compound, space group, system, expt., method, remark, result
Ni9PtCo2, P4/mmm, -, -, EAM (force field), -, Voigt–Reuss–Hill shear modulus 76.33 GPa; Hill-averaged Young's modulus 201.9 GPa; c11 248.0 GPa; c12 162.0 GPa; c13 161.5 GPa; c33 240.6 GPa
CdS (cadmium sulphide), P63mc, constrained to the CdSe lattice, "unstrained CdS (P63mc): Young's modulus = 41 GPa (polycrystal, 298 K); unstrained CdS (hexagonal, P63mc): shear modulus = 15 GPa (polycrystal, 293 K), C11 = 84.32 GPa (single crystal); unstrained CdS (wurtzite, P63mc): C12 = 58.1 GPa (300 K), C13 = 46.3 GPa", GGA-PBE, -, Voigt–Reuss–Hill shear modulus 18.01 GPa; Hill-averaged Young's modulus 44.30 GPa; c11 53.03 GPa; c12 17.14 GPa; c13 12.24 GPa
cubic mercury(II) fluoride, -, -, -, GGA-PBEsol, -, Voigt–Reuss–Hill shear modulus 13.84 GPa; Hill-averaged Young's modulus 39.72 GPa; c11 151.6 GPa; c12 76.59 GPa; c44 6.02 GPa
Bi2Te3 (bismuth(III) telluride), R-3m, -, "shear modulus = 18 GPa (polycrystal, 300 K, resonant ultrasound), Young's modulus = 47 GPa (polycrystal, 300 K, resonant ultrasound), C11 = 68.47 GPa (single crystal, 300 K, sound velocity), C12 = 21.8 GPa (280 K, ultrasound), C13 = 27.04 GPa (single crystal, 300 K), C33 = 47.68 GPa (single crystal, 300 K)", GFN1-xTB (tight binding), -, Voigt–Reuss–Hill shear modulus 18.43 GPa; Hill-averaged Young's modulus 50.39 GPa; c11 90.25 GPa; c12 37.90 GPa; c13 58.38 GPa; c33 80.00 GPa
Zn8PtV3, P4/mmm, -, -, MACE-MPA-0 (machine-learned potential), not the ground state, Voigt–Reuss–Hill shear modulus 58.99 GPa; Hill-averaged Young's modulus 153.7 GPa; c11 173.6 GPa; c12 110.8 GPa; c13 105.5 GPa; c33 178.2 GPa
LiY3Pd2Zn2, R-3m, -, -, SevenNet-0 (machine-learned potential), -, Voigt–Reuss–Hill shear modulus 8.04 GPa; Hill-averaged Young's modulus 23.05 GPa; c11 71.43 GPa; c12 63.39 GPa; c13 48.24 GPa; c33 65.16 GPa
Sc3BSn, Pm-3m, on the lattice of Sc3BPb, -, GGA-PBE, -, Voigt–Reuss–Hill shear modulus 66.02 GPa; Hill-averaged Young's modulus 154.1 GPa; c11 183.0 GPa; c12 24.29 GPa; c44 58.38 GPa; Hill-averaged Poisson ratio 0.167
Al6Co5Rh, P4/mmm, -, -, MACE-MPA-0 (machine-learned potential), -, Voigt–Reuss–Hill shear modulus 112.4 GPa; Hill-averaged Young's modulus 282.0 GPa; c11 313.4 GPa; c12 128.4 GPa; c13 134.6 GPa; c33 299.6 GPa
ordered Ta0.5Nb0.5O2, P-421m, -, -, PET-OMat-S (machine-learned potential), -, Voigt–Reuss–Hill shear modulus 78.30 GPa; Hill-averaged Young's modulus 210.9 GPa; c11 285.4 GPa; c12 179.9 GPa; c13 208.0 GPa; c33 320.1 GPa
antifluorite magnesium plumbide, -, constrained to the Mg2Sn lattice, "unstrained Mg2Pb (Fm-3m): shear modulus = 28.3 GPa, Young's modulus = 68.2 GPa, C11 = 71.7 GPa, C12 = 22.1 GPa, C44 = 30.9 GPa, Poisson's ratio = 0.21", GGA-PBEsol, -, Voigt–Reuss–Hill shear modulus 25.13 GPa; Hill-averaged Young's modulus 63.92 GPa; c11 75.64 GPa; c12 32.25 GPa; c44 27.72 GPa; Hill-averaged Poisson ratio 0.272
Ni2Nb8SiSb, P422, -, -, PET-OMat-S (machine-learned potential), -, Voigt–Reuss–Hill shear modulus 71.58 GPa; Hill-averaged Young's modulus 188.6 GPa; c11 253.2 GPa; c12 135.8 GPa; c13 130.7 GPa; c33 248.4 GPa
Sn2ZnCdO6, R3, -, -, MACE-MPA-0 (machine-learned potential), -, Voigt–Reuss–Hill shear modulus 35.50 GPa; Hill-averaged Young's modulus 97.55 GPa; c11 248.0 GPa; c12 124.5 GPa; c13 74.79 GPa; c33 161.9 GPa
NbTaCN, P63mc, -, -, PET-OMat-S (machine-learned potential), -, Voigt–Reuss–Hill shear modulus 162.2 GPa; Hill-averaged Young's modulus 410.0 GPa; c11 503.4 GPa; c12 148.5 GPa; c13 198.1 GPa; c33 514.5 GPa
MnCdSeTe, I-4m2, -, -, MACE-MPA-0 (machine-learned potential), not the ground state, Voigt–Reuss–Hill shear modulus 12.49 GPa; Hill-averaged Young's modulus 33.82 GPa; c11 61.28 GPa; c12 23.47 GPa; c13 33.10 GPa; c33 46.75 GPa
AgAlTe2 (silver aluminium telluride), R-3m, -, -, SevenNet-l3i5 (machine-learned potential), -, Voigt–Reuss–Hill shear modulus 8.27 GPa; Hill-averaged Young's modulus 23.49 GPa; c11 79.90 GPa; c12 32.95 GPa; c13 35.91 GPa; c33 73.98 GPa
Ga6AsSb5, Cm, -, -, PET-MAD-S 1.6 (machine-learned potential), -, Voigt–Reuss–Hill shear modulus 31.20 GPa; Hill-averaged Young's modulus 77.76 GPa; Hill-averaged Poisson ratio 0.246; calculated Vickers hardness (empirical relation) 4.712 GPa; polycrystalline longitudinal sound velocity 4.111 km/s; transverse sound velocity v_t of the polycrystalline aggregate 2.386 km/s
VNbO4, I41md, -, -, PET-OMat-S (machine-learned potential), -, Voigt–Reuss–Hill shear modulus 76.34 GPa; Hill-averaged Young's modulus 202.4 GPa; c11 405.0 GPa; c12 28.49 GPa; c13 133.8 GPa; c33 346.1 GPa
LaYV2O6, Pmn21, -, -, SevenNet-0 (machine-learned potential), -, Voigt–Reuss–Hill shear modulus 36.02 GPa; Hill-averaged Young's modulus 100.2 GPa
wurtzite zinc(II) oxide, -, -, "shear modulus = 45 GPa (wurtzite), Young's modulus = 124 GPa (wurtzite, Voigt average from measured single-crystal stiffnesses), C11 = 209 GPa (single crystal), C12 = 120 GPa (zincite, single crystal, 298 K), C13 = 105.1 GPa (single crystal)", PBE+D3(BJ), -, Voigt–Reuss–Hill shear modulus 39.37 GPa; Hill-averaged Young's modulus 107.6 GPa; c11 188.3 GPa; c12 114.7 GPa; c13 94.31 GPa
Cd2SSe, R-3m, -, -, PET-MAD-S 1.6 (machine-learned potential), -, Voigt–Reuss–Hill shear modulus 32.77 GPa; Hill-averaged Young's modulus 85.48 GPa; c11 115.4 GPa; c12 51.26 GPa; c13 51.58 GPa; c33 115.5 GPa
Pt2Co3Mn3, P-4m2, -, -, PET-OMat-S (machine-learned potential), -, Voigt–Reuss–Hill shear modulus 81.86 GPa; Hill-averaged Young's modulus 207.6 GPa; c11 212.8 GPa; c12 129.4 GPa; c13 112.4 GPa; c33 209.7 GPa
YF3 (yttrium trifluoride), Pm-3m, -, -, GGA-PBEsol, -, Voigt–Reuss–Hill shear modulus 30.15 GPa; Hill-averaged Young's modulus 80.15 GPa; c11 209.7 GPa; c12 12.33 GPa; c44 9.63 GPa
Ta3HfSi3Ge, Pm, -, -, MACE-MPA-0 (machine-learned potential), -, Voigt–Reuss–Hill shear modulus 87.21 GPa; Hill-averaged Young's modulus 224.9 GPa; Hill-averaged Poisson ratio 0.289; polycrystalline longitudinal sound velocity 5.068 km/s; transverse sound velocity v_t of the polycrystalline aggregate 2.759 km/s; elastic-constant Debye temperature T_D 364.3 K
Ti2HfBa3O9, Cmm2, -, -, MACE-MPA-0 (machine-learned potential), -, Voigt–Reuss–Hill shear modulus 80.67 GPa; Hill-averaged Young's modulus 200.6 GPa; Hill-averaged Poisson ratio 0.243; polycrystalline longitudinal sound velocity 6.003 km/s; transverse sound velocity v_t of the polycrystalline aggregate 3.497 km/s; elastic-constant Debye temperature T_D 480.0 K